Simulation summary

HSE06@PBE gives SeO3 [C2/m, No. 12] a calculated energy gap of 3.77 eV. LDA predicts that TiSiN2O [Cm, No. 8] has a calculated energy gap of 1.98 eV. HSEsol predicts that RbAlO2 [Fd-3m, No. 227] has a calculated energy gap of 4.95 eV. GLLB-SC predicts that a GeSi3(100) slab [C2/m, No. 12] (6.3 Å film, hydrogen-capped) has a calculated energy gap of 2.13 eV. rSCAN predicts that the (001) surface of FeSi-type RuSi [P213] (9.5 Å film) has a calculated energy gap of 0.00 eV. When bulk RuSi (P213) is measured, the band gap is 0.31 eV (activated resistivity). HSE06 gives SrH2 [Fm-3m] a calculated energy gap of 1.74 eV. PBE gives the (110) surface of Pd [Fm-3m] (7.0 Å film) a calculated energy gap of 0.00 eV. As measured, bulk Pd (Fm-3m) has a band gap of 0 eV (a metal, no gap). r²SCAN+rVV10 predicts that a SiSn(0001) slab [P-6m2, No. 187] (7.0 Å film, hydrogen-capped) has a calculated energy gap of 0.64 eV.